Calculated properties

At the r2SCAN+D3(BJ) level, Al(001) (Fm-3m) (14.1 Å thick layer) shows a computed band-gap energy of 0.00 eV. When bulk Al (Fm-3m) is measured, the band gap is 0 eV (a metal, no gap).
At the GGA-PBEsol level, selenium-site chlorine (Cl<sub>Se</sub>) in a sheet of Al<sub>2</sub>TeSe (1 in every 9 substituted) shows a computed largest eigenvalue gap in the neighborhood of the Fermi level of 1.204 eV and a computed energy separation between the highest filled and lowest empty states of 0.000 eV.
According to r2SCAN+rVV10, bismuth-site lead (Pb<sub>Bi</sub>) (next to 4 Se and 2 Te) in BiSbSeTe<sub>2</sub> (P1) (1 in every 6 substituted) has a substitution energy of -0.07 eV.
At the PBE+D3 level, thortveitite-type Cd<sub>2</sub>As<sub>2</sub>O<sub>7</sub>(110) (16.7 Å thick layer) shows an electron affinity (EA) of 5.46 eV.
According to DFT-LDA, neutral germanium on the silicon site (Ge<sub>Si</sub>) (next to 4 Ge) in Si<sub>3</sub>CGe<sub>2</sub> (P3m1) (supercell of 24 atoms) has an electronic density of states near the Fermi level (within about 0.4 eV) of 0.145 states/eV per atom.
According to GGA-PBEsol, NiAl<sub>3</sub> (Cmmm) has an electronic density of states near the Fermi level (within about 0.4 eV) of 0.417 states/eV per atom.
According to HSE06@PBE, zincblende SnC(110) (F-43m) (9.0 Å thick hydrogen-passivated film) has a computed E<sub>g</sub> (direct) of 2.479 eV.
According to r²SCAN, neutral sulfur on the selenium site (S<sub>Se</sub>) (site 1 of 5) in Cd<sub>3</sub>Hg<sub>3</sub>SSe<sub>5</sub> (P3m1) (supercell of 36 atoms) has a mean radial shift ⟨Δr⟩ of the defect's first neighbours (negative if inward) of -0.088 Å and a maximum host-atom displacement Δr<sub>max</sub> of 0.110 Å.
According to GGA-PBE, a (110) film of InN (about 8 Å thick) has an electronic density of states near the Fermi level (within about 0.2 eV) of 0.236 states/eV per atom.
According to DFT-LDA, a neutral Ge vacancy in Ge3N4 (I-43d) (28-atom cell, Ge-rich) has a formation energy E<sub>f</sub> of 8.80 eV.
At the GGA-PBEsol level, CoCuTe<sub>4</sub> (P2<sub>1</sub>/c) shows a formation enthalpy of -0.17 eV atom⁻¹.
According to GGA-PBE, Ge substituting for Sb (site 1 of 2) in a sheet of Bi2Sb2S3Te3 (1 in 4) has a lattice parameter a of 4.173 Å, a cell length b of 7.233 Å, a thickness between the outermost atoms of 7.386 Å, an average nearest-neighbor distance at the 6-coordinate dopant site of 2.966 Å and a relative change in area per atom of -0.849 %.
At the PET-OMat-S (machine-learned potential) level, IrPtSi<sub>2</sub> (P2<sub>1</sub>/m) shows a bulk modulus of 197 GPa.
According to MACE-MPA-0 (machine-learned potential), SrCaCu3O5 (Imm2) has a volume per atom of 12.2 Å³ per atom.
At the PBE+U level, a slab model of the (100) surface of MnCoF<sub>4</sub> (approximately 10 Å in thickness, {110}-oriented in the parent tetragonal frame, chlorine in place of the outermost fluorine) shows a magnetic moment per atom of 1.33 Bohr magnetons per atom.
At the MACE-MPA-0 (machine-learned potential) level, silicon-site aluminum (Al<sub>Si</sub>) in tetragonal Pt<sub>2</sub>Si (1 in every 8 substituted) (remark: doubtful) shows a substitution energy of -0.45 eV.
At the DFT-LDA level, a neutral missing aluminum atom (v<sub>Al</sub>) (site 4 of 4) in GaAl<sub>2</sub>N<sub>3</sub> (Cm) (36-atom supercell, referenced to the pure elements) (remark: doubtful: it includes the strain energy of another functional's geometry) shows a formation energy E<sub>f</sub> of 10.03 eV.
According to GGA-PBEsol, ScGaN<sub>2</sub>(001) (Fd-3m) (8.7 Å thick layer) has an electron affinity (EA) of 2.96 eV.
According to GGA-PBEsol, TaNbN<sub>2</sub>(11-20) (P-6m2) (8.9 Å thick layer) has a vacuum work function of 4.04 eV.
At the PET-OMat-S (machine-learned potential) level, a neutral missing germanium atom (v<sub>Ge</sub>) (site 2 of 2) in Ge<sub>2</sub>SiN<sub>4</sub> (Cc) (28-atom supercell, referenced to the pure elements) shows a formation energy E<sub>f</sub> of 7.67 eV.
According to GGA-PBEsol, Al<sub>2</sub>GeSiO<sub>7</sub>(010) (Cm) (11.8 Å thick layer) has a surface energy γ of 1.75 J/m2.
At the DFT-LDA level, a sheet of ScCl3 (R-3) (1 layer) shows an IP of 8.32 eV.
At the PET-OMat-S (machine-learned potential) level, neutral silicon on the tungsten site (Si<sub>W</sub>) in WMoSi<sub>2</sub> (P-6m2) (36-atom supercell, referenced to the pure elements) shows a formation energy E<sub>f</sub> of 2.18 eV.
According to GGA-PBEsol, ZrMoN<sub>2</sub> (P-6m2) has a volume per atom of 10.7 Å³ per atom.
According to MACE-MPA-0 (machine-learned potential), Pt<sub>2</sub>NiCuAl<sub>5</sub>(11-20) (P3m1) (8.1 Å thick layer) has a surface energy γ of 1.08 J/m2.
According to GGA-PBE, the (100) surface of BaNi2P2 (I4/mmm) (5.9 Å film) has a ⟨d<sub>NN</sub>⟩ of 2.441 Å, a slab thickness d between the centres of the outermost atoms of 4.718 Å and a shortest interatomic distance d<sub>min</sub> of 2.183 Å.
At the GGA-PBEsol level, InGaS<sub>3</sub>(11-20) (R3c) (6.4 Å thick layer) shows a computed band-gap energy of 1.32 eV. Measurements on bulk InGaS3 (P61) find a band gap of 2.73 eV (imaging spectroscopic ellipsometry).
According to optB88-vdW, PbGe (F-43m) (remark: doubtful: it includes the strain energy of another functional's geometry) has a formation enthalpy of 0.26 eV atom⁻¹.
At the HSE06@PBE level, a neutral S vacancy in PbS (P63mc) (36-atom cell) shows a computed largest eigenvalue gap in the neighborhood of the Fermi level of 0.539 eV. Measurements on undoped PbS (phase not stated) find a band gap of 0.41 eV (bulk crystal).
At the GGA-PBE level, a neutral missing tellurium atom (v<sub>Te</sub>) in Cd<sub>4</sub>Se<sub>3</sub>Te (P3m1) (32-atom supercell, referenced to the pure elements) shows a formation energy E<sub>f</sub> of 2.16 eV.
According to PET-OMat-S (machine-learned potential), SnGeSe<sub>4</sub> (I-4) (remark: doubtful: it relaxed to a cell whose proportions differ from the given one's by over 8%) has a formation enthalpy of -0.29 eV atom⁻¹.
At the PBEsol+D3(BJ) level, a sheet of InSe (R3m) (1 layer) shows an IP of 5.96 eV.